Calculated properties

With r²SCAN, we obtain for CuBO2 (I-42d) a slope of Eg versus pressure of 18.8 meV/GPa, a computed derivative of the band gap with respect to ln V of -4.25 eV, a computed volume deformation potential of the minimum direct band gap of -4.61 eV and a bulk modulus B of 226 GPa.
As measured, Al(OH)3 (phase not stated) has a bulk modulus of 49 GPa. Calculations on bayerite (aluminum hydroxide) with r2SCAN+rVV10 yield a slope of Eg versus pressure of 112 meV/GPa, a computed derivative of the band gap with respect to ln V of -6.70 eV, a computed volume deformation potential of the minimum direct band gap of -6.41 eV and a bulk modulus B of 59.9 GPa.
With r2SCAN+U, we obtain for beta-nickel pyrophosphate a slope of Eg versus pressure of 24.9 meV/GPa, a computed derivative of the band gap with respect to ln V of -3.68 eV, a computed volume deformation potential of the minimum direct band gap of -3.88 eV, a normalized volume derivative of the magnetic moment, (V/M)(dM/dV) of 0.02 and a bulk modulus B of 148 GPa.
In the lab, AlPO4 (phase not stated) shows a bulk modulus of 36 GPa. Calculations on low-cristobalite aluminum phosphate with r²SCAN yield a slope of Eg versus pressure of 150 meV/GPa, a computed derivative of the band gap with respect to ln V of -1.80 eV, a computed volume deformation potential of the minimum direct band gap of -1.80 eV and a bulk modulus B of 12.0 GPa.
Calculations on Er7FeI12 (R-3) with r2SCAN+rVV10 (remark: 4f levels left out; 4f moments left out) yield a slope of Eg versus pressure of -15.2 meV/GPa, a computed derivative of the band gap with respect to ln V of 0.35 eV, a computed volume deformation potential of the minimum direct band gap of 0.49 eV, a normalized volume derivative of the magnetic moment, (V/M)(dM/dV) of 0.61 and a bulk modulus B of 23.0 GPa.
Calculations on BaAg2S2 (I4/mmm) with r²SCAN yield a slope of Eg versus pressure of 33.5 meV/GPa, a computed derivative of the band gap with respect to ln V of -2.01 eV, a computed volume deformation potential of the minimum direct band gap of -2.46 eV and a bulk modulus B of 59.8 GPa.
Calculations on Dy(IO3)3·2H2O (P-1) with r2SCAN+rVV10 (remark: 4f levels left out) yield a slope of Eg versus pressure of -81.4 meV/GPa, a computed derivative of the band gap with respect to ln V of 2.53 eV, a computed volume deformation potential of the minimum direct band gap of 2.29 eV and a bulk modulus B of 31.0 GPa.
With r2SCAN+U, we obtain for Mg14ZnNiO16 (P4/mmm) a slope of Eg versus pressure of 8.4 meV/GPa, a computed derivative of the band gap with respect to ln V of -1.44 eV, a normalized volume derivative of the magnetic moment, (V/M)(dM/dV) of 0.02 and a bulk modulus B of 171 GPa.
With r²SCAN, we obtain for BaNbF6 (C2/m) a slope of Eg versus pressure of -6.1 meV/GPa, a computed derivative of the band gap with respect to ln V of 0.34 eV, a computed volume deformation potential of the minimum direct band gap of 0.30 eV, a normalized volume derivative of the magnetic moment, (V/M)(dM/dV) of 0.02 and a bulk modulus B of 56.2 GPa.
Calculations on CaMgSe2 (P4/mmm) with r²SCAN yield a slope of Eg versus pressure of 24.2 meV/GPa, a computed derivative of the band gap with respect to ln V of -1.39 eV, a computed volume deformation potential of the minimum direct band gap of -3.65 eV and a bulk modulus B of 57.4 GPa.
With r2SCAN+U, we obtain for Ba3Fe2TiO9 (P-3m1) a slope of Eg versus pressure of 26.4 meV/GPa, a computed derivative of the band gap with respect to ln V of -3.64 eV, a computed volume deformation potential of the minimum direct band gap of -3.19 eV, a normalized volume derivative of the magnetic moment, (V/M)(dM/dV) of 0.29 and a bulk modulus B of 138 GPa.
When SiC (3C, F-43m) is measured, the pressure slope of the gap is -3.4 meV/GPa (from re-analysis of measured pressure data). When SiC (phase not stated) is measured, the bulk modulus is 213 GPa (ceramic). With r²SCAN, we obtain for 8H-SiC (P63mc) a slope of Eg versus pressure of -0.9 meV/GPa, a computed derivative of the band gap with respect to ln V of 0.20 eV, a computed volume deformation potential of the minimum direct band gap of -0.04 eV and a bulk modulus B of 228 GPa.
As measured, MnN (I4/mmm) has a bulk modulus of 173 GPa (powder, X-ray diffraction in a diamond anvil cell). Calculations on manganese mononitride (P-1) with r²SCAN yield a slope of Eg versus pressure of 19.0 meV/GPa, a computed derivative of the band gap with respect to ln V of -1.54 eV, a computed volume deformation potential of the minimum direct band gap of -2.30 eV, a normalized volume derivative of the magnetic moment, (V/M)(dM/dV) of 0.34 and a bulk modulus B of 81.0 GPa.
Calculations on BeSnAsP (Cc) with r²SCAN yield a slope of Eg versus pressure of -20.5 meV/GPa, a computed derivative of the band gap with respect to ln V of 1.50 eV, a computed volume deformation potential of the minimum direct band gap of 1.91 eV and a bulk modulus B of 73.2 GPa.
With r2SCAN+rVV10, we obtain for Rb2ZnTiS4 (Fddd) a slope of Eg versus pressure of -7.1 meV/GPa, a computed derivative of the band gap with respect to ln V of 0.14 eV, a computed volume deformation potential of the minimum direct band gap of 0.14 eV and a bulk modulus B of 19.8 GPa.
With r²SCAN, we obtain for CaSn2O2(PO4)2 (Fddd) a slope of Eg versus pressure of 38.0 meV/GPa, a computed derivative of the band gap with respect to ln V of -4.72 eV, a computed volume deformation potential of the minimum direct band gap of -4.64 eV and a bulk modulus B of 124 GPa.